Computed values

Heusler Ni₂MnSn [Fm3̄m, No. 225] was studied in PBEsol, where its calculated bandgap equals 0.00 eV.

HfZrO₄ (HZO) [P4̄m2, No. 115] (+0.8% biaxial strain parallel to (110)) was studied in GW (G0W0 from PBE), where its calculated bandgap equals 5.89 eV.

Within PBE+D3, SiO₂ (silicon dioxide) [P6₂22, No. 180] (uniaxially strained by +0.5% along [0001]) is found to have a calculated bandgap of 5.54 eV. In the lab, unstrained SiO2 (amorphous, fused silica) shows a band gap of 8.9 eV.

tetragonal PbTiO3 [P4mm] was studied in LDA, where its calculated bandgap equals 1.52 eV.

Within HSE06@PBE, Pb₂WO₅ [C2/m, No. 12] is found to have a calculated bandgap of 3.96 eV. As measured, it has an optical gap of 3.9 eV (at an unstated temperature, by ultraviolet and visible reflectance, on a powder).

Within WC, KNbCl6 [F-43m] (+2.4% biaxial strain in the (001) plane) is found to have a calculated bandgap of 2.00 eV.

Within r²SCAN, RhCo [P6₃/mmc, No. 194] is found to have a calculated bandgap of 0.00 eV.

Within PBEsol, ScInAl2O6 [Cm] is found to have a calculated bandgap of 3.35 eV.

ScInN₂ [P3m1, No. 156] was studied in PBE, where its calculated bandgap equals 1.37 eV.

demicheleite-(Cl) (bismuth sulfide chloride) (+1% biaxial strain parallel to (001)) was studied in PBE+D3(BJ), where its calculated bandgap equals 1.77 eV. Measurements on unstrained BiSCl (Pnma) find a band gap of 1.9 eV (powder).

Within LDA, Mg₂Hg₂Se₃Te [P3m1, No. 156] (remark: doubtful: the gap is so narrow that the bands may be crossed or inverted) is found to have a calculated bandgap of 0.04 eV.

ZrTi₂SnTe₈ [C2/m, No. 12] (uniaxially strained by -0.75% along [010]) was studied in PBE+D3(BJ), where its calculated bandgap equals 0.00 eV.

Within LAK, BaSr₂Co₃O₆ [C2, No. 5] is found to have a calculated bandgap of 0.00 eV.

Within LDA, SrCaRu2O6 [I-42m] (+2% uniaxial strain along [100], other dimensions held) is found to have a calculated bandgap of 0.00 eV.

Within PBE, AsGaAl2N4 [Pm] (remark: doubtful: the gap is so narrow that the bands may be crossed or inverted) is found to have a calculated bandgap of 0.10 eV.

Within PBEsol, CoNiSe₂ [P3̄m1, No. 164] (+1% biaxial strain parallel to (0001)) is found to have a calculated bandgap of 0.00 eV.

CuScO2 [P63/mmc] (on the lattice of CuInO2) was studied in PBEsol, where its calculated bandgap equals 2.31 eV. Measurements on unstrained CuScO2 (phase not stated) find an optical gap of 3.3 eV.

cubic tungstic oxide (uniaxially strained by -1.5% along [001]) was studied in vdW-DF-cx, where its calculated bandgap equals 0.41 eV. Measurements on WO3 (P21/c) find a band gap of 2.8 eV (n-type).

SnSi₃O₈ [C2, No. 5] was studied in HSE06@PBE, where its calculated bandgap equals 5.43 eV.

Within PBE, t-zirconium oxide (-2.4% biaxial strain parallel to (110)) is found to have a calculated bandgap of 3.90 eV. In experiments on unstrained ZrO2 (tetragonal, P42/nmc), the band gap is 5.8 eV.

AgCrSSe [R3m, No. 160] was studied in PBEsol+U, where its calculated bandgap equals 0.39 eV.

Within HSE06, YIn₄N₅ [I4/mmm, No. 139] (lattice fixed to that of YSc₄N₅) is found to have a calculated bandgap of 1.43 eV.

Within HSE06@PBE, rhombohedral silver bismuth selenide [R3̄m, No. 166] (uniaxially strained by +1.5% along [0001]) is found to have a calculated bandgap of 0.83 eV. Experimentally, unstrained AgBiSe2 (P-3m1) has a band gap of 0.6 eV (at an unstated temperature).

Within PBE, La₂VMoN₄ [P6̄m2, No. 187] (+2% biaxial strain parallel to (0001)) is found to have a calculated bandgap of 0.00 eV.